Calculated properties

- AuPSeS (P1): HSE06+D3(BJ) hole conductivity effective mass (directional harmonic mean) 0.611 m0, mixing enthalpy with respect to Cm AuPS$_2$ and Cm AuPSe$_2$ 4.176 meV atom⁻¹
- HgCN$_2$ (mercuric cyanamide) (P2$_1$/c, monoclinic), uniaxial [001] strain of -2.4%: r²SCAN+rVV10 atomic volume 14.8 Å³ per atom [observed: unstrained HgCN2 (P21/c): volume 15.25 Å³/atom (diffraction)]
- Hf$_2$TiInC (P4/mmm, tetragonal): PET-OMat-S (machine-learned potential) lowest q = 0 optical phonon frequency ν$_{opt}$ (minus sign if imaginary) 122.5 cm⁻¹
- RuPt$_3$ (I4/mmm, tetragonal): optPBE-vdW density of states within about 0.2 eV of the Fermi energy 1.448 states/eV per atom, mean carrier speed at the Fermi energy 3.366 10⁵ m/s
- Cu$_2$TlAlSeS$_3$ (P1, triclinic): rev-vdW-DF2 (remark: doubtful: it includes the strain energy of another functional's geometry) mixing enthalpy with respect to I$\bar{4}$ Cu$_2$TlAlSe$_4$ and I$\bar{4}$ Cu$_2$TlAlS$_4$ 2.387 meV atom⁻¹
- Al5B2P2N5 (R3m): PBEsol atomic volume 11.0 Å³ per atom
- ZrRuC (P$\bar{6}$2m, hexagonal): PET-OMAD-S (machine-learned potential) single-crystal elastic constant C44 158.8 GPa, Hill-averaged Poisson ratio 0.259, isotropic aggregate V$_P$ 7.007 km/s, speed of sound (shear waves, polycrystal) 3.996 km/s, elastic-constant Debye temperature T$_D$ 571.7 K
- Ga$_2$Al$_2$As$_3$Bi (Fmm2, orthorhombic): GFN1-xTB (tight binding) lowest q = 0 optical phonon frequency ν$_{opt}$ (minus sign if imaginary) 33.61 cm⁻¹